Calculated properties

Q: What does RPBE give for wurtzite ZnS (P63mc)?
A: The enthalpy of formation is -0.78 eV atom⁻¹.
Experimentally, ZnS (phase not stated) has a formation enthalpy of -1.068 eV/atom (298 K).

Task: estimate the vdW-DF2 result for Ba2In2Se5 (Pbca).
Answer: enthalpy of formation -1.32 eV atom⁻¹

Task: estimate the vdW-DF-cx result for monoclinic perovskite BiMnO3 (C2/c).
Answer: enthalpy of formation -1.54 eV atom⁻¹

Q: What does r²SCAN+rVV10 give for cubic Na2MoO4 (Fd-3m)?
A: The enthalpy of formation is -2.26 eV atom⁻¹.
When it is measured, the formation enthalpy is -364 kcal/mol (298 K).

Task: estimate the HSE06+D3 result for cubic AgSbO3 (Fd-3m).
Answer: enthalpy of formation -1.05 eV atom⁻¹

Q: What does DFT (PBE) give for monoclinic InSb2Se4Br (C2/m)?
A: The enthalpy of formation is -0.42 eV atom⁻¹.

Task: estimate the vdW-DF-cx result for double perovskite Ba2MgWO6 (Fm-3m).
Answer: enthalpy of formation -2.93 eV atom⁻¹

Task: estimate the hybrid DFT (HSE06) result for gillespite (BaFeSi4O10).
Answer: enthalpy of formation -2.83 eV atom⁻¹

Task: estimate the r²SCAN+D4 result for inverse spinel MgIn2S4 (Imma).
Answer: enthalpy of formation -1.06 eV atom⁻¹

Task: estimate the r²SCANh result for orthorhombic ZnSiN2 (Pna2_1).
Answer: enthalpy of formation -0.99 eV atom⁻¹

Q: What does vdW-DF3-opt2 give for Zn3P2S8 (P-4n2)?
A: The enthalpy of formation is -0.49 eV atom⁻¹.

Task: estimate the vdW-DF-cx result for rock-salt RbI (Fm-3m).
Answer: enthalpy of formation -1.53 eV atom⁻¹
In experiments on RbI (Fm-3m), the formation enthalpy is -328 kJ/mol, or -1.7 eV/atom (298 K).

Task: estimate the optB88-vdW result for C15 LuRh2 (Fd-3m).
Answer: enthalpy of formation -0.76 eV atom⁻¹

Q: What does MS2 give for RbPb2Cl5 (P21/c)?
A: The enthalpy of formation is -1.44 eV atom⁻¹.

Q: What does optB86b-vdW give for tetragonal Th3Si2 (P4/mbm)?
A: The enthalpy of formation is -0.67 eV atom⁻¹.
When it is measured, the formation enthalpy is -279.6 kJ/mol, or -0.5796 eV/atom (298 K).

Task: estimate the LAK result for C15 HfCo2.
Answer: enthalpy of formation -0.16 eV atom⁻¹
When HfCo2 (Fd-3m) is measured, the formation enthalpy is -118.2 kJ/mol (298 K, direct synthesis calorimetry).

Task: estimate the hybrid DFT (HSE06) result for ilmenite-type NaBiO3.
Answer: enthalpy of formation -1.10 eV atom⁻¹

Task: estimate the DFT (PBEsol) result for monoclinic ZrS3 (P2_1/m).
Answer: enthalpy of formation -1.30 eV atom⁻¹
Experiment gives it a formation enthalpy of -619.8 kJ/mol (powder, assessed value from Chemical Thermodynamics of Zirconium).

Q: What does B3LYP give for monoclinic Tl2Hg3S4 (C2/c) (remark: it relaxed far from the starting structure)?
A: The enthalpy of formation is -0.27 eV atom⁻¹.

Task: estimate the revPBE+D3 result for tetragonal scheelite BiVO4 (I41/a).
Answer: enthalpy of formation -1.88 eV atom⁻¹

Task: estimate the DFT (PBE) result for B20 PdGa.
Answer: enthalpy of formation -0.65 eV atom⁻¹
When it is measured, the formation enthalpy is -143.2 kJ/mol (powder, direct synthesis calorimetry).

Q: What does PBE+U give for α-MnS?
A: The enthalpy of formation is -0.96 eV atom⁻¹.
In the lab, MnS (Fm-3m) shows a formation enthalpy of -51.2 kcal/mol (α, 298 K).

Task: estimate the DFT (PBEsol) result for KOH (P21/c).
Answer: enthalpy of formation -1.39 eV atom⁻¹
Experiment gives KOH (monoclinic, P21/m) a formation enthalpy of -424.7 kJ/mol (298.15 K).

Q: What does r²SCAN-L give for cubic AlN (F-43m)?
A: The enthalpy of formation is -1.53 eV atom⁻¹.
Measurements on AlN (P63mc) find a formation enthalpy of -76.5 kcal/mol (298 K).